Computed values

compound  symmetry  case  functional  remark  result  experiment
TiZrCrRu  P4mm, tetragonal  -  r²SCAN+SOC  -  calculated VBM–CBM gap 0.0 eV  -
ScSbNi2O6  R3, rhombohedral  (11-20) in-plane biaxial strain of -1.5%, no out-of-plane cell relaxation  EV93  not the ground state  magnetization M 0.4 μB per atom  -
Ti2Ge5C7  R3m, rhombohedral  +1.2% biaxial strain parallel to (0001)  HSE  -  calculated VBM–CBM gap 1.6 eV  -
Au2AgAl  Immm  -  SevenNet-0 (machine-learned potential)  -  lowest optical-branch frequency at the BZ center (negative for an imaginary mode) 71.76 cm-1  -
Ba2AlBiO6  Fm-3m, cubic  -  r²SCAN  -  lowest optical-branch frequency at the BZ center (negative for an imaginary mode) 108.0 cm-1  -
VAu4  I4/mmm, tetragonal  -1.5% biaxial strain parallel to (001)  r²SCAN  -  cell parameter a 2.810 Å; unit-cell parameter c 20.95 Å; mass density 16.84 g/cc; mean distance to the closest neighbouring atom 2.770 Å; shortest bond length from Au to its first coordination sphere 2.743 Å; longest center-to-vertex distance in the Au coordination polyhedron 2.994 Å  -
Ge4TeSe3  R3m, rhombohedral  -  HSE  -  calculated VBM–CBM gap 0.3 eV  -
ZnRu2B2  P4/mbm  -  GGA-PBEsol  -  D(E) averaged from about 0.2 eV below to about 0.2 eV above E_F 0.368 states/eV per atom  -
YFe2Al2C  P4/mmm, tetragonal  -  AM05  -  D(E) averaged from about 0.4 eV below to about 0.4 eV above E_F 0.565 states/eV per atom  -
Zr2Ti2BiSb  I4mm, tetragonal  -  r²SCAN+SOC  -  D(E) averaged from about 0.2 eV below to about 0.2 eV above E_F 0.629 states/eV per atom  -
MoTiAl2  P4/mmm, tetragonal  -  GGA-PBEsol  doubtful: differences from other cells or methods may come from unequal k-meshes, smearings or other settings  lowest optical-branch frequency at the BZ center (negative for an imaginary mode) 216.6 cm-1  -
ScGaAl2N4  Pmm2, orthorhombic  +1% biaxial strain parallel to (001)  mBEEF  -  volume per atom 12 Å³/atom  -
CdSn2I6  C2/m, monoclinic  +0.5% axial strain in the [100] direction  rVV10  -  energy relative to the unstrained structure 0.034 meV/atom; axial stress under uniaxial loading (tensile positive) 0.067 GPa  -
Ta3Mo  Immm, orthorhombic  -  PBEsol+SOC  -  D(E) averaged from about 0.2 eV below to about 0.2 eV above E_F 0.949 states/eV per atom  -
Ag2PdPt5  Amm2, orthorhombic  -  EAM (force field)  -  bulk modulus K 232 GPa  -
FeCo2Ga  Fm-3m  +2.4% biaxial strain in the (001) plane, other dimensions held  HSE03  -  D(E) averaged from about 0.2 eV below to about 0.2 eV above E_F 0.664 states/eV per atom; spin polarization P close to the Fermi level -63.07 %; largest local magnetic moment (spin contribution) 3.281 μB; energy relative to the unstrained structure 6.023 meV/atom; average in-plane stress (σ_xx + σ_yy)/2 (tensile > 0) 4.532 GPa  -
Ta2Mo3  R-3m, rhombohedral  -  PET-OMat-S (machine-learned potential)  without LO-TO splitting  highest Γ-point phonon frequency 237 cm-1  -
CdZrN2  R-3m, rhombohedral  -  r²SCAN+SOC  -  formation energy -0.9 eV atom⁻¹  -
LiOsCl6  P-1, triclinic  -  r²SCAN  -  m_h* (harmonic average over directions) 1.914 m₀; Hill shear modulus 11.51 GPa; aggregate Young's modulus Y (VRH) 28.56 GPa; maximum zone-centre phonon frequency ω_max of the modelled cell 373.0 cm-1; largest local magnetic moment (spin contribution) 1.737 μB; Poisson's ratio (Voigt–Reuss–Hill average) 0.241  -
Sc4PdNi2Cu  R-3m  +1.5% shear strain between [0001] and [1-100]  PET-OMAD-S (machine-learned potential)  -  lowest optical-branch frequency at the BZ center (negative for an imaginary mode) 78.67 cm-1  -
RuAl2  Fddd  -  MACE-MPA-0 (machine-learned potential)  -  volume per atom 14 Å³/atom  -
BiAlSe3  R3m  -  DD-RSH-CAM  -  calculated VBM–CBM gap 1.3 eV  -
N  C2/c, monoclinic  -  r²SCAN+D3(BJ)  without LO-TO splitting  highest Γ-point phonon frequency 2497 cm-1  N2 (Pa-3): highest zone-centre phonon 2328 cm⁻¹ (Raman)
BaSrCd2Zn2  P-3m1  -  GGA-PBEsol  -  formation energy -0.2 eV atom⁻¹  -